[DFT (r2SCAN)] HfSiC₂ in R3m, rhombohedral: formation energy from the elements = -0.15 eV atom⁻¹
[revPBE+D3] GaAl₅PAs₅ in P3m1, trigonal (remark: doubtful: it includes the strain energy of another functional's geometry): formation energy from the elements = -0.24 eV atom⁻¹
[r2SCAN+D4] alpha-AgF2 in Pbca (remark: doubtful: it includes the strain energy of another functional's geometry): formation energy from the elements = -1.32 eV atom⁻¹; vs expt.: formation enthalpy = -86 kcal/mol, or -1.24 eV/atom (298 K)
[DFT (PBEsol)] BaSrHgSb₂ in P3m1, trigonal: formation energy from the elements = -0.77 eV atom⁻¹
[SCAN] TaNbN₂ in P3m1, trigonal (remark: doubtful: it includes the strain energy of another functional's geometry): formation energy from the elements = -0.90 eV atom⁻¹
[DFT (PBE)] Ta₂Se₃S, 2D sheet (remark: doubtful: it includes the strain energy of another functional's geometry): formation energy from the elements = -0.84 eV atom⁻¹
[DFT (PBE)] YTaO4 in Pmn21: formation energy from the elements = -3.17 eV atom⁻¹; vs expt.: YTaO4 (M' monoclinic, P2/c): formation enthalpy = -2067 kJ/mol (powder, 298 K, oxide melt solution calorimetry with literature oxide enthalpies)
[r2SCAN+D3(BJ)] MgSnSb₂ in R3m, rhombohedral (remark: doubtful: it includes the strain energy of another functional's geometry): formation energy from the elements = -0.14 eV atom⁻¹